Simulation summary

formula & symmetry & case & theory & remark & result & experiment \\
\hline
CaMg$_2$CrSe$_4$ & Fmmm, orthorhombic & - & HSE06 & not the ground state & total magnetic moment per atom 0.00 μB/atom & - \\
Co$_4$PdNi & Amm2, orthorhombic & - & EAM (force field) & - & bulk modulus B 175 GPa & - \\
C14H8ClNO2 & P212121 & at 4.5 GPa & MACE-MPA-0+D3(BJ) (machine-learned potential) & doubtful: it relaxed to a cell whose proportions differ from the given one's by over 8%; without LO-TO splitting & top zone-centre optical mode 3204 1/cm & - \\
NaSnPO$_5$ & C2/c, monoclinic & - & PBEsol & - & average electron effective mass 0.49 m_0 & - \\
AlTa$_3$C$_4$ & C2/m, monoclinic & - & MACE-MPA-0 (machine-learned potential) & without LO-TO splitting & top zone-centre optical mode 676 1/cm & - \\
InAl3BP5 & R3m & - & PET-MAD-S 1.6 (machine-learned potential) & - & arithmetic mean of the Voigt and Reuss shear moduli 46.40 GPa; aggregate Young's modulus Y (VRH) 117.7 GPa; elastic tensor component C$_{11}$ 143.4 GPa; elastic tensor component C$_{12}$ 53.60 GPa; elastic tensor component C$_{13}$ 44.03 GPa; elastic tensor component C$_{33}$ 194.9 GPa & - \\
y-yttrium disilicate & - & +1% biaxial strain in the (001) plane & r2SCAN & - & theoretical minimum direct energy gap 6.022 eV & - \\
ZnSiO$_3$ (zinc metasilicate) & Pnma, orthorhombic & - & rigid-ion Morse (force field) & - & volume 8.6 Å³ per atom & ZnSiO3 (C2/c): volume = 11.05 Å³/atom (diffraction) \\
Co$_8$P$_8$Te$_5$Se$_3$ & P1, triclinic & -1% biaxial strain in the (001) plane & HSE06 & - & maximum distance from Se to its first-shell neighbors 2.541 angstrom & - \\
Ga$_4$BAs$_4$Sb & R3m, rhombohedral & - & LDA & - & electronic density of states near the Fermi level (within about 0.2 eV) 0.049 states/eV per atom & - \\
In$_2$Pd$_6$B & Fm$\bar{3}$m, cubic & - & PET-MAD-S 1.6 (machine-learned potential) & - & arithmetic mean of the Voigt and Reuss shear moduli 52.30 GPa; aggregate Young's modulus Y (VRH) 140.6 GPa; elastic tensor component C$_{11}$ 211.8 GPa; elastic tensor component C$_{12}$ 119.8 GPa; elastic tensor component C$_{44}$ 56.98 GPa; Poisson's ratio (Hill) 0.344 & - \\
NbW3Se6Te2 & P-6m2 & +1.6% uniaxial strain along [1-100], other dimensions held & r2SCAN+D3(BJ) & - & electronic density of states near the Fermi level (within about 0.4 eV) 0.252 states/eV per atom; strain-induced change in total energy 1.305 meV/atom; σ$_{uniaxial}$ (tensile > 0) 1.630 GPa & - \\